Simulation summary

Q: What does PBEsol give for Na2Li2Cu3Ge2C6 in P-3m1?
A: The net magnetic moment μ is 0.0 μB/atom.

Q: What does HSE06 give for Rb2ZnAlAs2Br in P3m1?
A: The computed E_g (direct) is 0.97 eV.

Task: estimate the r2SCAN+rVV10 result for MgBe7Te8 in C2.
Answer: ρ 4.87 g/cm³, formation energy ΔE_cp relative to the most competing phases 28 meV per atom and atomization energy per atom 3.57 eV/atom

Experimentally, InGa3N4 (alloy, P63mc) has a band gap of 2.55 eV (film, 105 nm, 295 K, optical transmission).
Q: What does an optimally tuned hybrid with spin-orbit coupling give for InGa3N4 in Pmn21?
A: The computed bandgap is 2.5 eV.

Q: What does HSE06 give for Na2BaMo2O8 in C2/c?
A: The computed E_g (direct) is 5.72 eV and the computed E_g^SOC is 5.66 eV.

Q: What does r2SCAN give for Zr3TeSe2 in P-62m?
A: The ρ is 7.20 g/cm³, the formation energy ΔE_cp relative to the most competing phases is 23 meV per atom, the atomization energy per atom is 5.43 eV/atom and the DOS at the Fermi level is 0.10 per eV per atom.

Q: What does PBEsol give for TaNb2N4 in I4/mmm (wavelength: 633, thickness: 10)?
A: The CIELAB yellow-blue coordinate b* is 13, the chroma C* is 15, the solar absorptance α_s (flat surface) is 35 %, the visible light transmittance of a film 10 nm thick is 45 %, the width of the hyperbolic energy window is 0.43 eV and the ΔR between polarizations at 633 nm is 10 points.

Q: What does r2SCAN give for LaBiTe in P4/nmm?
A: The ρ is 7.95 g/cm³, the formation energy ΔE_cp relative to the most competing phases is -78 meV per atom, the atomization energy per atom is 4.24 eV/atom and the DOS at the Fermi level is 0.10 per eV per atom.

Task: estimate the r2SCAN+rVV10 result for Pt7I8Br6 in Cmce (temperature: 300).
Answer: τ_4ph⁻¹/τ_tot⁻¹ for heat-carrying modes (r2SCAN-BTE, T = 300 K) 9.2 % and mean free path above which phonons carry half of the heat at 300 K (Boltzmann transport, r²SCAN) 34.2 nm

Task: estimate the HSE06 result for Sr6La2Al4O15 in C2.
Answer: net magnetic moment μ 0.0 μB/atom

Q: What does Boltzmann equation in PET-MAD, on a structure that the potential relaxed and DFT didn't give for GaAlP2 in R3m (temperature: 300, grain: 20)?
A: The average lattice thermal conductivity at 300 K for a grain size of 20 nm (BTE, machine-learning potential) is 7.72 W/(m·K).

Q: What does r2SCAN+U give for Ni6O7 in P-1?
A: The MFP above which phonons contribute half of κ_L at 300 K from the Boltzmann transport equation with r²SCAN+U is 48.3 nm, the 4-phonon to total scattering rate ratio τ_4ph⁻¹/τ_tot⁻¹ for heat-carrying modes (phonon BTE, r2SCAN+U, 300 K) is 3.2 % and the enhancement of lattice thermal conductivity by isotopic purification at 300 K (r2SCAN+U) is 1.3 %.

Task: estimate the r2SCAN result for LiLaPt2O4 in P42/mmc.
Answer: incompressibility 150 GPa

Task: estimate the r2SCAN result for CuCoSe2S2 in P21/c.
Answer: ΔE_f -0.3 eV/atom

In the lab, MoS2 (P63/mmc) shows a cohesive energy of 5.18 eV per atom. In the lab, MoS2 (molybdenite, P63/mmc) shows a density of 5 g/cm³.
Task: estimate the r2SCAN+rVV10 result for molybdenum disulfide in P-6m2.
Answer: ρ 4.48 g/cm³, formation energy ΔE_cp relative to the most competing phases 25 meV per atom and atomization energy per atom 5.02 eV/atom

Task: estimate the Boltzmann equation in PET-MAD, on a structure that the potential relaxed and DFT didn't result for AgAuSiTe3 in Cc (temperature: 300).
Answer: wave-like tunneling fraction of κ_L at 300 K from the Boltzmann transport equation with a machine learning potential 24.21 %, Γ_4ph/Γ_total of heat-carrying modes (300 K, BTE, ML potential) 24.0 %, phonon mean-free-path at a normalised accumulated thermal conductivity of 0.5 at 300 K (Peierls–Boltzmann equation, ML interatomic potential) 13.0 nm, aa component of the lattice thermal conductivity tensor at 300 K (phonon Boltzmann equation, ML interatomic potential) 0.34 W/(m·K), BTE-calculated LTC along the b axis at 300 K using a machine-learning force field (MLFF) 0.40 W/(m·K) and MLIP-based BTE lattice thermal conductivity along c at 300 K 0.56 W/(m·K)

Q: What does r2SCANh give for Na2AgAuS2 in C2/m?
A: The ion-clamped dielectric constant is 5.09, the wavenumber of the lowest optical phonon at the Γ point is 46 cm⁻¹ and the wavenumber of the highest vibrational mode at the Brillouin zone center with TO–LO splitting is 356 cm⁻¹.

Task: estimate the perturbation theory (r2SCAN) result for Ca7Si2Bi2 in R-3m (temperature: 900, bands: hse06, carriers: holes, doping: 19).
Answer: ε_inf specified in the AMSET settings 9.0

Task: estimate the r2SCAN result for CaLu3CO3 in Pmmm.
Answer: ρ 9.56 g/cm³, formation energy ΔE_cp relative to the most competing phases 5 meV per atom, atomization energy per atom 6.48 eV/atom and DOS at the Fermi level 0.16 per eV per atom

Task: estimate the r2SCAN+rVV10 result for K3LiFeH6 in R-3c.
Answer: ρ 2.15 g/cm³, formation energy ΔE_cp relative to the most competing phases 22 meV per atom and atomization energy per atom 2.40 eV/atom

Q: What does r2SCAN+rVV10 give for Zn3CoS4 in P-43m (temperature: 300) (remark: without scattering by spins)?
A: The r2SCAN-BTE phonon thermal conductivity at 300 K, maximised over all directions is 40.75 W/(m·K), the isotope-pure κ_ph at T = 300 K, averaged over directions (BTE, r2SCAN) is 45.25 W/(m·K), the κ_L along a at 300 K (BTE, r2SCAN) is 40.75 W/(m·K), the b-axis κ_l at T = 300 K obtained by solving the BTE with the r²SCAN functional is 40.75 W/(m·K) and the κ_L,c(300 K) from DFT (r2SCAN) + phonon BTE is 40.75 W/(m·K).

Q: What does r2SCAN give for the (111) surface of antifluorite Li2Te in Fm-3m?
A: The surface energy per unit area is 0.3 J/m².

Task: estimate the r2SCAN result for RuBe4Si in F-43m.
Answer: shear modulus μ 149 GPa and elastic modulus (E) 357 GPa

Task: estimate the r2SCANh result for Cs7Li4TlTa4O16 in P1.
Answer: cell volume per atom 20 Å^3/atom

Task: estimate the r2SCAN+rVV10 result for WTe2I in Pmmn.
Answer: plasma frequency along the a axis 3.30 eV, unscreened plasma frequency along b 0.59 eV, intraband plasma frequency for c-axis polarisation 5.59 eV and plasma frequency maximized over polarization directions 5.59 eV

Q: What does PBE0 give for double perovskite barium lutetium tantalate?
A: The cell volume per atom is 15 Å^3/atom.

Task: estimate the r2SCAN result for NiPtS2 in P42/m (remark: without scattering by electrons).
Answer: κ_L along a at 300 K (BTE, r2SCAN) 23.85 W/(m·K), b-axis κ_l at T = 300 K obtained by solving the BTE with the r²SCAN functional 23.85 W/(m·K), κ_L,c(300 K) from DFT (r2SCAN) + phonon BTE 15.85 W/(m·K), isotope-pure κ_ph at T = 300 K, averaged over directions (BTE, r2SCAN) 21.64 W/(m·K) and r2SCAN-BTE phonon thermal conductivity at 300 K, maximised over all directions 23.85 W/(m·K)

Task: estimate the ensemble Monte Carlo (on r2SCAN's valleys corrected by HSE06, with an input set by hand) result for LiBeP in F-43m (bands: hse06, direction: fastest, kelvin: 300, field: 100, length: 50, screening: 0.054, deformation: 0.71) (remark: with an input chosen by hand).
Answer: peak electron drift velocity 2.09 10⁷ cm/s, field required for 90% of maximum electron velocity 110 kV/cm, field strength at which the electron drift velocity v_d peaks 170 kV/cm, electron velocity roll-off from the peak field E_p to 2E_p 22 %, drift velocity of electrons in an electric field of 100 kV/cm 1.80 10⁷ cm/s and average electron energy at 100 kV/cm 0.120 eV

Q: What does HSE06 give for MgBe2S3 in Imm2?
A: The net magnetic moment μ is 0.0 μB/atom.

Q: What does r2SCAN give for Zr2Be2C3 in R-3m?
A: The ρ is 5.35 g/cm³, the formation energy ΔE_cp relative to the most competing phases is 60 meV per atom, the atomization energy per atom is 6.61 eV/atom and the DOS at the Fermi level is 0.09 per eV per atom.

Q: What does r2SCAN give for BaOsIrB2 in Fdd2?
A: The shear modulus μ is 67 GPa and the elastic modulus (E) is 177 GPa.

Task: estimate the r2SCAN result for O3-NaTiO2 in R-3m.
Answer: shear modulus μ 85 GPa and elastic modulus (E) 209 GPa